Simulation summary

AuYSCl₂ (space group Pnma, #62)
functional: DFT-r2SCAN
calculated band gap: 2.4 eV

Al₄Au₂Y₃ (space group P-62m, #189)
functional: DFT-r2SCAN
calculated band gap: 0.0 eV

LiNbO3-type InFeO₃
functional: DFT-r2SCAN
calculated band gap: 1.8 eV

CaBe2F6 (space group P2)
functional: DD-RSH-CAM
calculated band gap: 14.7 eV

CuAgCl₂ (space group P2/m, #10)
functional: r²SCAN+rVV10
calculated band gap: 0.8 eV

La3Ru4Cu2Ga9 (space group Cmmm)
functional: DFT-r2SCAN
calculated band gap: 0.0 eV

KOsWO6 (space group Ima2)
functional: r²SCAN+rVV10
calculated band gap: 0.8 eV

RbFe(O2)(S2O6) (space group P2/m)
functional: DFT-HSE06
calculated band gap: 2.4 eV

ScCoCsSe₃ (space group Cmcm, #63)
functional: DFT-HSE06
calculated band gap: 2.1 eV

CuMn₂O₆H (space group Pmn2₁, #31)
functional: r²SCAN+rVV10
calculated band gap: 0.3 eV

KGaSn2Se6 (space group P1)
functional: DD-r²SCANH with spin-orbit coupling
calculated band gap: 2.6 eV

AlCa₂AsS₂ (space group R3m, #160), start: r²SCAN
functional: GW (G0W0@r²SCAN)
calculated band gap: 2.7 eV

Eu₃CaSi₂O₈ (space group P-3m1, #164)
functional: DFT-r2SCAN
calculated band gap: 0.7 eV

Ca₂SiO₄ (space group P-3m1, #164)
functional: DD-r²SCANH
calculated band gap: 7.7 eV

NaCs₂Sb₃ (space group C2, #5)
functional: DFT-r2SCAN
calculated band gap: 1.2 eV

RbAs₂F₇ (space group C2/c, #15)
functional: DFT-r2SCAN
calculated band gap: 5.0 eV

Y₂O₃ (space group R-3c, #167)
functional: DFT-PBE
calculated band gap: 4.5 eV
measured: Y2O3 (Ia-3): band gap = 5.6 eV (approximate)

GaZn₂CuS₄ (space group I-42m, #121)
functional: DFT-r2SCAN
calculated band gap: 1.8 eV

Rb3HgClF4 (space group P4/mmm)
functional: DFT-HSE06
calculated band gap: 3.9 eV

H3PO2Cl (space group P1)
functional: r²SCAN+D4
calculated band gap: 4.7 eV

vacancy-ordered double perovskite SnCs₂I₆
functional: r²SCAN+rVV10
calculated band gap: 0.3 eV

rhombohedral CsGeI₃
functional: DFT-HSE06
calculated band gap: 1.1 eV
measured: band gap = 1.6 eV

SbSiTe₃ (space group R-3, #148)
functional: DFT-HSE06
calculated band gap: 0.9 eV
measured: band gap = 0.6 eV (powder, optical absorption edge)

In₂CaP₂ (space group P6₃/mmc, #194)
functional: r²SCAN+rVV10
calculated band gap: 0.9 eV

FeSrO₂F (space group P4/mmm, #123)
functional: r²SCAN+U
calculated band gap: 2.0 eV

Th₂Y₂GeTe₅ (space group P2/m, #10)
functional: DFT-HSE06
calculated band gap: 0.5 eV

CaSrLi₂H₆ (space group Fm-3m, #225)
functional: DFT-HSE06
calculated band gap: 2.5 eV

CoKO₂ (space group P4₁2₁2, #92)
functional: r²SCAN+U
calculated band gap: 1.5 eV

Rb4V2O7 (space group C2/m)
functional: DFT-HSE06
calculated band gap: 5.2 eV

Al₂BaTe₄ (space group I422, #97)
functional: DD-r²SCANH with spin-orbit coupling
calculated band gap: 2.5 eV

RhOF (space group P4₂/m, #84)
functional: DD-r²SCANH with spin-orbit coupling
calculated band gap: 1.4 eV

Ca₂CO₂F₄ (space group Cmc2₁, #36)
functional: DFT-PBE
calculated band gap: 5.7 eV